First-principles data

| formula | symmetry | case | lab value | theory | remark | result |
|---|---|---|---|---|---|---|
| Co2Sn3Pb | Fmm2 | - | - | DFT (PBEsol) | - | atomic volume 18.3 A^3/atom |
| LiNaAlGaS4 | I-4 | - | - | HSE06 hybrid DFT | - | atomic volume 21.6 A^3/atom |
| monoclinic lithium manganese(III) oxide | C2/m | - | LiMnO2 (Pmmn): ordered moment 3.69 μB (for Mn, 11 K, neutron powder diffraction) | SCAN | not the ground state | largest single-site spin moment (m_max) 3.649 μB |
| TaRuCoMg | F-43m | - | - | r2SCAN+rVV10 | - | atomic volume 14.1 A^3/atom |
| chalcopyrite silver aluminum selenide | - | under an applied pressure of 1 GPa | AgAlSe2 (chalcopyrite, I-42d) at ambient pressure: refractive index 2.47 | DFT (PBEsol) | doubtful | one-third of the trace of the high-frequency dielectric tensor 7.378; orientationally averaged refractive index in the long-wavelength limit 2.716 |
| Y4Te3SeS3 | C2 | - | - | MACE-MPA-0 (machine-learned potential) | - | formation energy from the elements -1.68 eV per atom |
| Rb2HOBr | P21/m | - | - | r2SCAN meta-GGA | - | mean separation ⟨d⟩ between bromine and its 11 closest neighbors 3.542 angstrom |
| YRhAl5 | P4/mmm | - | - | BLYP | - | formation energy from the elements -0.70 eV per atom |
| Al3Ga2Sb2As3 | Cm | -1% (001) biaxial strain | - | HISS | - | calculated bandgap energy 1.72 eV |
| Ti5Ta | P-1 | - | - | OFR2 | - | atomic volume 17.1 A^3/atom |
| CsVCl6 | R-3 | - | - | r2SCAN meta-GGA | doubtful | harmonic mean of the directional hole effective masses 2.525 m0 |
| Sr4BeCdP2As2 | Pm | - | - | r2SCAN meta-GGA | without LO-TO splitting | highest-frequency Γ mode without LO–TO splitting 628 cm^-1 |
| Mg2BeZn3Te6 | P3m1 | - | - | DFT (PBEsol) | without LO-TO splitting | highest-frequency Γ mode without LO–TO splitting 460 cm^-1 |
| In4PSb3 | P-4m2 | - | - | MN15-L | doubtful: the gap is so narrow that the bands may be crossed or inverted | calculated bandgap energy 0.03 eV |
| NaAg4Cl5 | I4/mmm | uniaxially strained by +1.5% along [001] | - | MVS | - | calculated smallest valence-to-conduction band gap at the same k-point 3.204 eV |
| zirconium triselenide | P2_1/m | +1.5% (001) biaxial strain | ZrSe3 (P21/m): a = 5.411, b = 3.749, c = 9.44 Å (on the paper's own axes) | r2SCAN+D3(BJ) | - | cell parameter a 5.509 angstrom; b 3.815 angstrom; c lattice constant 9.404 angstrom; mass density 5.561 g/cc; mean distance to the closest neighbouring atom 2.541 angstrom; smallest first-neighbour distance of zirconium 2.739 angstrom |
| VSnSSe3 | Cm | - | - | optB86b-vdW | doubtful: it includes the strain energy of another functional's geometry | formation energy from the elements -0.50 eV per atom |
| LaLiO2 | P6_3/mmc | - | - | HSE06 hybrid DFT | - | calculated bandgap energy 4.56 eV |
| Ga4PAs2Sb | Pmm2 | - | - | MS1 | - | atomic volume 23.7 A^3/atom |
| VNbGe4 | C2/m | - | - | HSE06 hybrid DFT | - | calculated bandgap energy 0.00 eV |
| SrMg4O5 | C2/m | - | - | r2SCAN+D4 | - | one-third of the trace of the high-frequency dielectric tensor 3.219; orientationally averaged refractive index in the long-wavelength limit 1.794 |
| BeHgZnS3 | Imm2 | - | - | TASK | - | calculated smallest valence-to-conduction band gap at the same k-point 2.474 eV |
| CoAl4 | I4/mmm | applied [110]–[001] shear of +1.12% | - | r2SCAN meta-GGA | - | e-ph coupling constant 0.312; conduction-electron mean free path at 300 K 13.55 nm |
| Zr2Nb2Cu | I4/mmm | - | - | DFT (PBEsol) | - | room-temperature resistivity 39.4 uOhm cm |
| Mg2Zn3Al | R-3m | -0.8% (0001) biaxial strain | - | DFT (PBEsol) | - | softest optical mode frequency at q = 0 (negative if unstable) 73.37 cm^-1 |
| HfLu2Au | P4/mmm | - | - | HSE06 hybrid DFT | - | calculated bandgap energy 0.00 eV |
| Li2AlIrO4 | P2/m | -2% (100) biaxial strain | - | r2SCAN meta-GGA | - | static relative permittivity 14.7 |
| NiCo2Sn2 | P3m1 | - | - | r2SCAN meta-GGA | - | formation energy from the elements 0.13 eV per atom |
| MgMnPt2 | Cmmm | - | - | r2SCAN meta-GGA | - | atomic volume 15.3 A^3/atom |
| Ag2InAlSe4 | I-4 | - | - | DFT (PBEsol) | - | softest optical mode frequency at q = 0 (negative if unstable) 24.94 cm^-1 |
| Li4RaSb2 | R-3m | - | - | DFT (PBEsol) | - | formation energy from the elements -0.75 eV per atom |
| MgCd2S3 | P-3m1 | -0.5% (0001) biaxial strain | - | r2SCAN+D4 | - | calculated bandgap energy 1.40 eV |